Simulation summary

Crystal & Space group & System & Functional & Formation energy from the elements [eV/atom] & experimental value \\
\hline
TaU$_2$C$_3$ & R$\bar{3}$m, no. 166 & - & BEEF-vdW & -0.41 & - \\
MgLiP & Pnma, no. 62 & - & LAK & -0.86 & - \\
CuAu-ordered InCuTe$_2$ & - & - & DFT (PBE) & -0.27 & InCuTe2 (I-42d): formation enthalpy -107.1 kJ/mol, or -0.2775 eV/atom \\
L10 IrV & P4/mmm, no. 123 & - & r2SCAN meta-GGA & -0.56 & - \\
Au$_2$La & P6/mmm, no. 191 & - & DFT (PBE) & -0.82 & - \\
Sr$_3$AsCl$_3$ & Pm$\bar{3}$m, no. 221 & - & HSEsol & -2.23 & - \\
AlTi$_3$ & I4/mmm, no. 139 & - & DFT (PBE) & -0.25 & AlTi3 (P63/mmc): formation enthalpy -100 kJ/mol \\
TaGaSr$_2$O$_6$ & I4/m, no. 87 & - & r2SCAN meta-GGA & -3.05 & - \\
Sr$_2$SnO$_8$H$_8$ & P2$_1$/c, no. 14 & - & r2SCAN+rVV10 & -1.75 & - \\
PdFe & Fd$\bar{3}$m, no. 227 & - & r2SCAN meta-GGA & -0.03 & - \\
orthorhombic neodymium cuprate & Cmce & - & r2SCAN meta-GGA & -2.78 & - \\
V$_3$MgO$_6$ & R3, no. 146 & - & r2SCAN meta-GGA & -2.72 & - \\
NaAgN$_2$O$_4$ & C2/m, no. 12 & - & r2SCAN meta-GGA & -0.54 & - \\
LiGaSn2 & C2221 & no spin & r2SCAN meta-GGA & -0.16 & - \\
perovskite GaYO$_3$ & - & - & r2SCAN meta-GGA & -3.00 & - \\
PaRh6GaAs3 & P-6m2 & - & r2SCAN meta-GGA & -0.71 & - \\